Formula, Symmetry, Case, Theory, Remark, Result, lab value
Pb₅SSeTe₃, No. 160, -, HSE, -, calculated energy band gap 0.97 eV, -
Cs2SiS3, C2/m, -2.25% uniaxial strain along [010], GGA-PBEsol, without LO-TO splitting, highest optical phonon frequency at Γ 574 cm-1, -
BiTeS₂, No. 5, -, DFT-LDA, -, arithmetic mean of the Voigt and Reuss shear moduli 8.78 GPa; Hill Young's modulus E_H 23.58 GPa; ν_H 0.343, -
GaMn₂Si, No. 123, using the Mn₂AlSi cell parameters, r²SCAN, "doubtful: the cells may be in different spin or electronic states, so their differences needn't come from the stated change", magnetic moment per atom 1.11 Bohr magnetons per atom, -
Zr2Mg, I4/mmm, on the lattice of Zr2Cd, HSE, -, calculated energy band gap 0.00 eV, -
MgCd₃SeTe₃, No. 25, -, r²SCAN, -, harmonic mean of the directional hole effective masses 0.296 mₑ, -
SnHfS₄, No. 164, +1.5% (0001) biaxial strain, r²SCAN+D3(BJ), -, volume per atom 23.0 Å³/atom, -
RuCs₂Br₂Cl₄, No. 139, -, MACE-MPA-0 (machine-learned potential), -, Θ_D (elastic) 111.4 K, -
GaIr₂W, No. 123, -, WC, -, DOS near E_F (about ±0.2 eV) 0.362 states/eV per atom; avg. Fermi velocity v_F 6.845 10⁵ m/s, -
Ga₂Ca₂SrAs₄, No. 12, -, r²SCAN, -, ΔH_f -0.98 eV atom⁻¹, -
TeO3, R-3c, +1.2% biaxial strain in the (0001) plane, HSE, -, calculated energy band gap 2.85 eV, "unstrained TeO3 (R-3c): optical gap = 3.1 eV (at an unstated temperature, by diffuse reflectance)"
VZrS₃Se, No. 156, -, r²SCAN+rVV10, -, magnetic moment per atom 0.17 Bohr magnetons per atom, -
Pb₂SnO₄, No. 1, +1.5% (001) biaxial strain, rVV10, -, min. optical phonon freq. at Γ (imag. as negative) 48.94 cm-1, -
HgCd₂Mg₃S₆, No. 156, -, r²SCAN, -, harmonic mean of the directional hole effective masses 0.510 mₑ, -
Cu₂LiSi, No. 225, 5 GPa, WC, -, DOS near E_F (about ±0.2 eV) 0.215 states/eV per atom; avg. Fermi velocity v_F 10.86 10⁵ m/s, -
NiIr₂Zr, No. 123, -, HSE12s, -, DOS near E_F (about ±0.2 eV) 0.515 states/eV per atom; avg. Fermi velocity v_F 4.971 10⁵ m/s; arithmetic mean of the Voigt and Reuss shear moduli 137.9 GPa; Hill Young's modulus E_H 351.8 GPa; elastic stiffness constant C11 400.4 GPa; elastic stiffness constant C12 181.7 GPa, -
SrNi2Ge, P63/mmc, -, HSE, doubtful: it includes the strain energy of another functional's geometry, ΔH_f -0.43 eV atom⁻¹, -
Pt8Ag, I4/mmm, on the lattice of Pt8Cu, r²SCAN, -, mean nearest-neighbour distance 2.760 Å; average Ag-site bond length (12 nearest neighbors) 2.761 Å, -
CuNa₂AsS₄, No. 121, -, GGA-PBEsol, doubtful: the cell is unstable against strain in DFT, elastic stiffness constant C11 53.13 GPa; elastic stiffness constant C12 42.10 GPa; elastic stiffness constant C13 30.28 GPa; elastic stiffness constant C33 76.97 GPa; elastic stiffness constant C44 -6.19 GPa, -
SnGeO3, R-3, -, r²SCAN+rVV10, -, "calculated direct gap E_g,dir 3.418 eV", -
SnCa₂Te₃, No. 164, -, GGA-PBEsol, -, volume per atom 31.5 Å³/atom, -
Ca₄NSbTe, No. 63, -, PET-OMat-S (machine-learned potential), -, B_0 45 GPa, -
AlCu₂Rh, No. 139, -, WC, -, DOS near E_F (about ±0.2 eV) 0.494 states/eV per atom; avg. Fermi velocity v_F 5.653 10⁵ m/s, -
Zn₂RuZr, No. 123, using the ZrRuAu₂ cell parameters, LDA+SOC, -, DOS near E_F (about ±0.2 eV) 0.710 states/eV per atom, -
MgLa2, Cmcm, +0.5% biaxial strain in the (001) plane, GGA-PBEsol, -, DOS near E_F (about ±0.2 eV) 1.127 states/eV per atom; strain energy 0.368 meV/atom; mean in-plane stress σ_∥ (positive = tensile) 0.312 GPa, -
SnO₂ (tin dioxide), No. 72, -, r²SCAN, -, density ρ 4.899 g/cm³; mean nearest-neighbour distance 1.962 Å; lattice constant a 4.009 Å; b lattice parameter 13.72 Å; c lattice constant 11.14 Å; average Sn-site bond length (4 nearest neighbors) 1.979 Å, "SnO2 (tetragonal, P42/mnm): density = 6950 kg/m³ (293 K)"
AlZnTa₂, No. 38, -, PET-MAD-S 1.6 (machine-learned potential), -, ΔH_f -0.16 eV atom⁻¹, -
Ga₄InAgS₄Se₄, No. 111, shear strain of +1.5% between the [110] and [001] directions, GGA-PBEsol, -, strain energy 0.317 meV/atom; shear stress component 0.289 GPa, -
wurtzite boron nitride, -, uniaxial strain ε = -3% along [112̄0], GGA-PBEsol, without LO-TO splitting, highest optical phonon frequency at Γ 1136 cm-1, "unstrained BN (hexagonal, P63/mmc): highest zone-centre phonon = 1370 cm⁻¹ (Lorentz oscillator parameters from literature infrared data)"
Ga₆InP₄Sb₃, No. 8, -, r²SCAN+D3(BJ)-ATM, -, ΔH_f -0.31 eV atom⁻¹, -
LiBiF₆ (lithium hexafluorobismuthate), No. 149, -, r²SCAN, -, elastic stiffness constant C33 67.11 GPa; elastic stiffness constant C44 19.81 GPa; ν_H 0.230; longitudinal acoustic velocity (polycrystalline average) 3.225 km/s; transverse acoustic velocity v_T in polycrystalline form 1.910 km/s; Θ_D (elastic) 268.7 K, -
ReWSe2Te2, P3m1, -, SCAN, doubtful: it includes the strain energy of another functional's geometry, ΔH_f -0.06 eV atom⁻¹, -